DFT results

crystal	space group	system	functional	result	experimental value
GaIn3PAs3	Pmm2	-0.75% axial strain in the [100] direction	DFT (PBEsol)	cell volume per atom 26 Å³/atom	-
orthorhombic tridymite (SiO2)	C222_1	under biaxial strain of +0.75% in the (001) plane	rigid-ion Morse (force field)	cell volume per atom 15 Å³/atom	unstrained SiO2 (C2221): volume = 15.08 Å³/atom (diffraction)
Nb2SnMoS8	-	sheet	DFT (PBEsol)	vacuum work function 6.0 eV	-
InBPSb	R3m	-	PBE+D3(BJ)	wavenumber of the lowest-lying optical phonon at the Brillouin zone centre (negative if imaginary) 66.13 cm-1	-
cubic AlSb	-	-	PBE+D3(BJ)	calculated bandgap energy 1.2 eV	band gap = 1.6 eV (zincblende, 0 K)
Mo3NbTaNi	Cmm2	-	PET-OMat-S (machine-learned potential)	enthalpy of formation 0.0 eV atom⁻¹	-
SnTiTe4	P-3m1	at 1.5 GPa	r2SCAN+rVV10	cell volume per atom 29 Å³/atom	-
PdCo	R-3m	6 GPa	DFT (PBEsol)	cell volume per atom 12 Å³/atom	-